| Compound | Symmetry | Case | lab value | Functional | Remark | Result |
|---|---|---|---|---|---|---|
| W3Ta2Ge2Si8 | Fmm2, #42 | under biaxial strain of +2% in the (001) plane | - | optB88-vdW | - | DOS near EF (about ±0.4 eV) 0.261 states/eV per atom |
| wurtzite AlN | P63mc | - | band gap 6.2 eV (2H, 300 K) | GW (G0W0@PBE) | - | calculated lowest direct band-gap energy E_dir 5.495 eV |
| MgCdSn2O6 | R3 | +1.5% biaxial strain in the (11-20) plane | - | DFT-PBE | - | calculated bandgap 1.5 eV |
| TiSiC2 | P63mc, #186 | - | - | DFT (LDA) | - | lattice parameter a 3.151 angstrom; cell length c 10.58 angstrom; density ρ 3.649 g cm⁻³; mean nearest-neighbour (NN) spacing 1.919 angstrom |
| titanium mononitride (TiN) | - | uniaxially strained by -0.75% along [110] | - | PET-OMAD-S (machine-learned potential) | - | E_strained − E_unstrained 0.626 meV atom⁻¹; uniaxial stress σ (positive in tension) -2.876 GPa |
| AlB2PAs2 | P3m1 | - | - | DFT-PBEsol | - | average volume per atom 16 Å³ per atom |
| SnHfS4 | P3m1, #156 | - | - | r2SCAN+D3(BJ) | - | bulk modulus B 38 GPa |
| Ca2GaTaO6 | I4/m | - | - | DFT-PBEsol | doubtful | orientationally averaged effective hole mass (harmonic average) 2.279 m_0 |
| Al3As2Sb | I-4m2, #119 | Imm2 site ordering | - | DFT-PBEsol | - | average volume per atom 25 Å³ per atom |
| Ru2LaNaO6 | P4/mmm, #123 | - | - | DFT-PBEsol | - | net magnetic moment μ 0.1 μB/atom |
| Ga2Fe3Mn3 | C2/m, #12 | under biaxial strain of +2.4% in the (010) plane | - | DFT-PBEsol | - | average volume per atom 12 Å³ per atom |
| BiNa2SbO6 | R3, #146 | - | - | PBE0@PBE | - | calculated bandgap 3.9 eV |
| Ni9LaMg2 | R-3m, #166 | - | - | DFT-PBE | - | DOS near EF (about ±0.4 eV) 1.045 states/eV per atom |
| ReSbBr | P-6m2 | - | - | rVV10 | - | net magnetic moment μ 0.2 μB/atom |
| Hg2SeTe | R3m, #160 | - | - | DFT-PBEsol | - | softest optical mode frequency at q = 0 (negative if unstable) 20.44 1/cm |
| Ruddlesden–Popper Nb2SrLi2O7 | I4/mmm, #139 | uniaxially strained by +1% along [001] | - | HSE06@PBE | - | calculated lowest direct band-gap energy E_dir 3.945 eV |
| ZnMgSeTe | Pmm2, #25 | under biaxial strain of +1.5% in the (001) plane | - | PET-OMat-S (machine-learned potential) | - | E_strained − E_unstrained 2.054 meV atom⁻¹; mean in-plane stress (negative in compression) 0.756 GPa |
| GaIn3Se2S2 | P3m1, #156 | - | - | PBE+D3 | doubtful: it includes the strain energy of another functional's geometry | ΔHf -0.6 eV/atom |
| TiHfSr2O6 | P4/mmm, #123 | under biaxial strain of +3% in the (110) plane | - | DFT-PBEsol | doubtful | orientationally averaged effective hole mass (harmonic average) 1.310 m_0 |
| SrTiN2 | P4/nmm | - | - | AM05 | doubtful | electron effective mass 0.21 m_0 |
| Hf2BiNaO6 | P4mm, #99 | - | - | DFT-PBE | doubtful | orientationally averaged effective hole mass (harmonic average) 1.914 m_0 |
| In2Ga3As5 | Imm2 | -2.4% biaxial strain in the (001) plane | Ga0.6In0.4As (alloy, F-43m): band gap 0.9 eV (polycrystal, direct, n-type, extrapolated to 0 K, optical absorption) | DFT (LDA) | - | calculated bandgap 0.0 eV |
| TaCdSe2 | P-6m2 | - | - | DFT-PBE | - | elastic modulus C13 11.24 GPa; elastic modulus C33 54.46 GPa; elastic modulus C44 5.99 GPa; isotropic Poisson ratio (VRH) 0.288 |
| ZrVN2 | P-6m2 | - | - | SevenNet-0 (machine-learned potential) | - | arithmetic mean of the Voigt and Reuss shear moduli 90.93 GPa; isotropic Young's modulus in the Voigt–Reuss–Hill (VRH) scheme 245.3 GPa; elastic modulus C11 385.4 GPa; elastic modulus C12 198.8 GPa; elastic modulus C13 189.3 GPa; elastic modulus C33 529.1 GPa |
| CaF2-type nickel disilicide | - | - | - | LAK | - | DOS near EF (about ±0.2 eV) 0.271 states/eV per atom; ⟨vF⟩ 6.666 10⁵ m/s |
| NiPSe3 | R3 | +1.5% biaxial strain in the (0001) plane | - | rev-vdW-DF2 | - | largest local magnetic moment (spin contribution) 0.890 μB; E_strained − E_unstrained 4.027 meV atom⁻¹; mean in-plane stress (negative in compression) 2.060 GPa |
| lead diiodide (PbI2) | - | sheet, isotropic in-plane strain of +2% | - | DFT-PBE | - | softest optical mode frequency at q = 0 (negative if unstable) 48.64 1/cm |
| SnAl2 | P6222 | - | - | PET-OMat-S (machine-learned potential) | - | average volume per atom 21 Å³ per atom |
| Fe2Sr2OS2F2 | I4/mmm, #139 | - | ordered moment 3.3 μB (for Fe, give or take 0.1, taking the structure to be a non-collinear two-k one, at 12 to 20 K, by neutron diffraction, on a powder) | revTPSS | - | DOS near EF (about ±0.2 eV) 0.323 states/eV per atom; spin polarisation in the vicinity of the Fermi level -53.56 %; largest local magnetic moment (spin contribution) 3.445 μB |
| goethite (HFeO2) | - | under biaxial strain of +3% in the (010) plane, other dimensions fixed | unstrained HFeO2 (α (goethite), Pnma): ordered moment 4 μB (for Fe) | DFT-PBE | - | largest local magnetic moment (spin contribution) 3.700 μB; mean in-plane stress (negative in compression) 4.833 GPa |
| SnAl2PbO6 | R32, #155 | - | - | SevenNet-0 (machine-learned potential) | - | softest optical mode frequency at q = 0 (negative if unstable) -193.1 1/cm |
| Mg4TeSe3 | P-43m, #215 | - | - | PET-OMAD-S (machine-learned potential) | - | bulk modulus B 42 GPa |